Simulation summary

Crystal; Symmetry; System; experiment; Method; Result
BeSi(AsO4)2; P-4; -; -; r2SCAN; E_form -1.98 eV/atom
AuMg; I41/amd, no. 141; -; AuMg (Pm-3m): volume = 17.48 Å³/atom (diffraction); r2SCAN; mean atomic volume 17.4 Å3/atom
Pd2RhCo; P-6m2, no. 187; double counting: fixed, bands: pbesol, kelvin: 600; -; PBEsol+DMFT at 600 K with a fixed double counting; "minimum of the magnetic-ion character at the VBM and at the CBM (DMFT, 0 if gapless or if the gap is set by a wide band) 0.00 %; DMFT average long-lived local moment per Co atom 1.66 μ_B"
Ba2La2NiAs4; P2/m; -; -; r2SCAN; mean atomic volume 29.5 Å3/atom